How well do first-principles methods describe ilmenite LiNbO3?

### Highest zone-center phonon (calculated without LO-TO splitting)
| source | value | notes |
|---|---|---|
| PET-OMAD-S (machine-learned potential) | 755.9 cm⁻¹ | calculated |
| PBEsol | 773.8 cm⁻¹ | calculated |
| PET-OMat-S (machine-learned potential) | 750.7 cm⁻¹ | calculated |
| LDA | 783.7 cm⁻¹ | calculated |
| r2SCAN | 789.8 cm⁻¹ | calculated |
| r2SCAN+D3(BJ)-ATM | 791.8 cm⁻¹ | calculated |
| SevenNet-0+D3(BJ) (machine-learned potential) | 764.2 cm⁻¹ | calculated |
| vdW-DF-cx | 766.8 cm⁻¹ | calculated |
| HSE06 | 810 cm⁻¹ | calculated |
| PBE | 762.8 cm⁻¹ | calculated |
| CHGNet 0.3.0 (machine-learned potential) | 715.2 cm⁻¹ | calculated |
| r2SCAN+D3(BJ) | 793 cm⁻¹ | calculated |
| WC | 769 cm⁻¹ | calculated |
| HISS | 833.1 cm⁻¹ | calculated |
| measured | 738 cm⁻¹ | powder, Raman scattering |

### Lattice constant c
| source | value | notes |
|---|---|---|
| r2SCAN | 14.22 Å | calculated |
| PBEsol | 14.16 Å | calculated |
| LDA | 13.86 Å | calculated |
| PBE | 14.43 Å | calculated |
| HSE06 | 14.28 Å | calculated |
| measured | 14.356 Å | powder, Powder X-ray Rietveld refinement |

### Volume
| source | value | notes |
|---|---|---|
| r2SCANh | 11.06 Å³/atom | calculated |
| WC | 11.12 Å³/atom | calculated |
| PBE | 11.45 Å³/atom | calculated |
| MACE-MPA-0+D3(BJ) (machine-learned potential) | 11.29 Å³/atom | calculated |
| r2SCAN | 11.14 Å³/atom | calculated |
| PBEsol | 11.02 Å³/atom | calculated |
| PET-OMat-S (machine-learned potential) | 11.62 Å³/atom | calculated |
| HSE06 | 11.15 Å³/atom | calculated |
| optB88-vdW | 11.31 Å³/atom | calculated |
| SevenNet-l3i5+D3(BJ) (machine-learned potential) | 11.22 Å³/atom | calculated |
| HSE06+D3 | 10.66 Å³/atom | calculated |
| the RPA on the volume (on PBEsol's orbitals) | 11.08 Å³/atom | calculated |
| r2SCAN+D3(BJ)-ATM | 11 Å³/atom | calculated |
| LDA | 10.6 Å³/atom | calculated |
| measured | 11.26 Å³/atom | diffraction |

### Lattice constant a
| source | value | notes |
|---|---|---|
| PBEsol | 5.193 Å | calculated |
| PBE | 5.242 Å | calculated |
| r2SCAN | 5.209 Å | calculated |
| HSE06 | 5.195 Å | calculated |
| LDA | 5.148 Å | calculated |
| measured | 5.212 Å | powder, Powder X-ray Rietveld refinement |